Simulation summary

Formula; Symmetry; System; Theory; Remark; Result; measured
Ta2O5; Cmmm; (010) surface, 6.5 Å film; DFT-PBEsol; -; ionization potential 5.65 eV; -
α-Si3N4; -; -; HSE06@PBE; -; "theoretical largest gap near E_F 6.098 eV; theoretical E_LUMO − E_HOMO 6.098 eV"; optical gap 5.6 eV (powder, diffuse reflectance edge)
Ta3SnS6; P63/mcm; neutral tantalum antisite on the tin site, vs. pure elements, 40 atoms/cell; DFT (LDA); -; defect formation energy -0.53 eV; -
Ba2N; R-3m; (11-20) surface, 6.0 Å film; r²SCAN+D3(BJ)+SOC; doubtful: it includes the strain energy of another functional's geometry; surface energy σ 0.46 J/m²; -